Computed values

1. CaAgIn [I4/mmm]: PET-OMat-S (machine-learned potential) volume 27 Å³ per atom
2. Pd3FeAg2 [P4/mmm]: BLYP volume 17 Å³ per atom
3. FrAg3S2 [C2/m]: PET-MAD-S 1.6 (machine-learned potential) (remark: doubtful: it relaxed to a cell whose proportions differ from the given one's by over 8%) volume 32 Å³ per atom
4. ordered Sn0.375Ge0.625 [P-4m2]: PBEsol volume 27 Å³ per atom
5. ordered Cd0.25Hg0.75S0.25Te0.75 [Amm2], under biaxial strain of -0.8% in the (001) plane: GAM volume 36 Å³ per atom
6. V2B3 [Cmcm]: r²SCAN volume 8 Å³ per atom [measured: volume 8.41 Å³/atom (diffraction)]
7. HgPt3Al8 [Pm-3m]: r2SCAN+rVV10 volume 18 Å³ per atom
8. thallium hexafluoroantimonate [R-3m]: MS0 volume 17 Å³ per atom
9. Cu2Sb-type manganese aluminum germanide, under biaxial strain of +2% in the (110) plane: rev-vdW-DF2 volume 15 Å³ per atom [measured: unstrained MnAlGe (P4/nmm): volume 15.15 Å³/atom (diffraction)]
10. Ti3Al5 [Cmmm]: PBEsol volume 16 Å³ per atom
11. KSnFI2 [P21/m]: vdW-DF2 volume 36 Å³ per atom
12. ordered Cs0.25Rb0.75HSe [P1], [100] axis strained uniaxially by -1%: PET-OMat-S (machine-learned potential) volume 32 Å³ per atom
13. RbLi2CuS2 [I4/mmm]: optB88-vdW volume 22 Å³ per atom
14. MnNbAl [P63/mmc]: PBEsol volume 15 Å³ per atom
15. Hf2TiZr6Ag3 [Cmmm], under biaxial strain of -1.5% in the (001) plane: r²SCAN volume 21 Å³ per atom
16. LiO2Cl [Cmcm]: PBEsol volume 14 Å³ per atom [measured: LiO2Cl (P42/ncm): volume 14.35 Å³/atom (293 K, diffraction)]
17. Rb2NaInCl4 [P2/m]: PBEsol volume 31 Å³ per atom
18. NiAgIn4 [P4/mmm], at 6 GPa: AM05 volume 20 Å³ per atom
19. ordered Zr2Se0.5S0.5 [P-6m2]: SOGGA volume 20 Å³ per atom
20. SrZnCuGe2 [I-4m2]: PBEsol volume 19 Å³ per atom
21. MgCu2SiSeTe3 [Cm]: BLYP volume 29 Å³ per atom
22. LaYAuZn [F-43m]: PET-OMat-S (machine-learned potential) volume 25 Å³ per atom
23. CaS3 [P-421m]: HSE06 volume 20 Å³ per atom
24. W2RuAl [I4/mmm]: r²SCAN volume 15 Å³ per atom
25. ordered MgSe0.5Te0.5 [R3m]: r²SCAN volume 30 Å³ per atom
26. Mg3SSeTe [Cm]: PBEsol volume 27 Å³ per atom
27. KAgNaIrH6 [F-43m]: LDA volume 10 Å³ per atom
28. Ti3SnC [Pm-3m]: r²SCAN volume 15 Å³ per atom
29. YAsO3 [R3m]: TM volume 17 Å³ per atom
30. Cu2In [Cmcm]: MACE-MPA-0 (machine-learned potential) volume 15 Å³ per atom
31. InPOS3 [P1]: r²SCAN volume 23 Å³ per atom
32. La4CSeS2 [P2/m]: PBEsol volume 24 Å³ per atom